Simulation summary

* delafossite YCuO2 (R-3m, No. 166), titanium-on-yttrium substitution, 1 out of 7: r²SCAN lattice constant a 3.466 Å, mean distance from the doped site to its 6 nearest neighbours 2.093 Å, change in volume per atom -3.663 %
* Li2SnI4 (C2/m, No. 12): GGA-PBEsol lattice constant a 15.69 Å, lattice constant b 4.389 Å, lattice constant c 7.331 Å, density 4.636 g/cm³, mean distance to the nearest neighbour 2.922 Å, mean distance from Sn to its 6 nearest neighbours 3.154 Å
* RhNi3Al4 (110) surface (P4/mmm, No. 123), thickness t = 8.2 Å: r2SCAN+rVV10 surface energy 2.04 J/m2
* NiBiAsO5 (P-1, No. 2), neutral nickel-on-arsenic antisite defect, 32-atom simulation cell: DFT-LDA net spin moment of the cell 8.995 μB, largest spin moment on one atom 1.532 μB
* Hf3C2Si (P63/mmc), neutral B interstitial, 36-atom cell, from the pure elements: SevenNet-0 (machine-learned potential) defect formation energy -0.07 eV
* InGaSTe (Pm, No. 6), neutral vacant sulfur site (next to 1 Ga and 2 In), 32-atom simulation cell: DD-RSH-CAM computed widest gap near the Fermi level 0.838 eV, computed gap between filled and empty levels 0.838 eV
* HfIn2, (010) thin film, roughly 14 Å in thickness, outermost In sites occupied by Sn: HSE density of states within about 0.2 eV of the Fermi level 0.356 states/eV per atom
* Mn2Ge (P6_3/mmc, No. 194), antimony-on-germanium substitution, 1 out of 12: r²SCAN (remark: doubtful) substitution energy 0.75 eV
* YRuSn2 (Cmcm, No. 63): r²SCAN computed band gap 0.00 eV
* Pt2Al3 (P-3m1, No. 164), ruthenium-on-platinum substitution, 1 out of 18: vdW-DF2 density of states within about 0.4 eV of the Fermi level 0.216 states/eV per atom
* Ba3V2O8 (R-3m), Cr substituting for V, 1 in 4: GGA-PBEsol substitution energy 2.50 eV
* stannite-type Cu2HgSiTe4 (100) surface, thickness t = 15.2 Å: r²SCAN electron affinity 4.78 eV
* Y2CoAl4Ge2 (001) surface (I4/mmm, No. 139), thickness t = 9.7 Å: HSE density of states within about 0.2 eV of the Fermi level 0.466 states/eV per atom
* beta-silver gallium oxide (010) surface, thickness t = 14.2 Å: GGA-PBEsol surface energy 1.05 J/m2
* Hf4ZrSe6Te4 (P3m1, No. 156), neutral vacant tellurium site (site 3 of 4), 45-atom simulation cell, with respect to the elemental phases: GGA-PBEsol (remark: doubtful: it includes the strain energy of another functional's geometry) defect formation energy 2.18 eV
* U2AsN2 (P-3m1, No. 164): DFT-LDA net moment 0.22 μB/atom
* Sc2ZrAlC (P4/mmm, No. 123), neutral vacant zirconium site, 30-atom simulation cell: DFT-LDA density of states within about 0.4 eV of the Fermi level 0.433 states/eV per atom
* neptunium dodecaboride (001) surface (Fm-3m, No. 225), thickness t = 3.7 Å: GGA-PBEsol (remark: doubtful) largest spin moment on one atom 3.046 μB
* Ga2SnBi2 (I4/mmm): MACE-MPA-0 (machine-learned potential) elastic constant C11 36.39 GPa, elastic constant C12 40.24 GPa, elastic constant C13 36.83 GPa, elastic constant C33 51.58 GPa, elastic constant C44 -6.61 GPa
* Ca2H3Br (P-3m1): r²SCAN lattice constant a 3.899 Å, lattice constant c 6.860 Å, density 2.998 g/cm³, mean distance to the nearest neighbour 2.442 Å, mean distance from Br to its 14 nearest neighbours 3.239 Å; vs experiment: a = 3.914, c = 6.97 Å (cell quoted from ICSD entry 420928)
* In3GaAl4N8 (P3m1), neutral Al vacancy (site 2 of 4), 48-atom cell: GGA-PBEsol (remark: doubtful: the moment doesn't fit the electron count, so bands are partly filled on this k-mesh) net spin moment of the cell 2.66 μB, largest spin moment on one atom 0.465 μB
* RbO4I (I41/a), (001) surface, 6.5 Å film: r²SCAN ionization energy 7.95 eV
* LiGaSi2O6 (001) surface (C2/c, No. 15), thickness t = 5.0 Å: HISS computed band gap 4.60 eV
* InAl5P2As4 (P1): MS0 computed widest gap near the Fermi level 2.108 eV, computed gap between filled and empty levels 2.108 eV